LaCu2F6 in C2/m, (110) surface, 11.1 Å film by PBEsol -> DOS within ~0.2 eV of EF 0.437 states/eV per atom, spin polarization ratio near the Fermi energy -100 %, max. atomic spin moment ms 0.444 Bohr magnetons
Ga8Al3 in C2/m, neutral Al vacancy (next to 1 Al and 11 Ga), 44-atom cell by HSE06 -> DOS within ~0.4 eV of EF 0.334 states/eV per atom
V3Cr2Al2 in R-3m, neutral Cr-site vacancy, 28-atom cell by GAM (remark: doubtful) -> DOS within ~0.4 eV of EF 0.888 states/eV per atom, spin polarization ratio near the Fermi energy 10.62 %, total spin magnetic moment of the cell 2.661 Bohr magnetons, max. atomic spin moment ms 1.909 Bohr magnetons
ordered ReS0.5Te1.5 in P-1, sheet, 2 layers by HSE06+D3 -> electron band mass 1.70 m0
Ni2AgCuAl6 in P3m1, neutral Ni vacancy (site 1 of 2), 40-atom cell by SOGGA -> DOS within ~0.4 eV of EF 0.221 states/eV per atom
Mg4Sc3Ag in P4/mmm, Hf on the Sc site (14-fold site), 1 in 12 by r²SCAN+D3(BJ)-ATM -> energy of substitution 0.59 eV
MgRhIn2 in Cmcm by r²SCAN -> DOS within ~0.2 eV of EF 0.338 states/eV per atom
Zr2N2O in I4/mmm, (101) surface, 3.8 Å film by GAM -> E_vac − E_VBM 5.10 eV
MgTi in P4/nmm by r²SCAN+rVV10 -> formation energy from the elements 0.03 eV/atom
Ba2CaPt7Al2 in C2/m, Ga on the Al site, 1 in 6 by r²SCAN+SOC (remark: doubtful: it includes the strain energy of another functional's geometry) -> energy of substitution 0.64 eV
BiCrF6 in R-3, neutral F-site vacancy, 32-atom cell by PBEsol -> total spin magnetic moment of the cell 13 Bohr magnetons, max. atomic spin moment ms 3.038 Bohr magnetons
1T-TaS2, sheet, 3 layers by r²SCAN+D3(BJ) -> work function 5.11 eV; vs experiment: TaS2 (P-3m1): work function 5.2 eV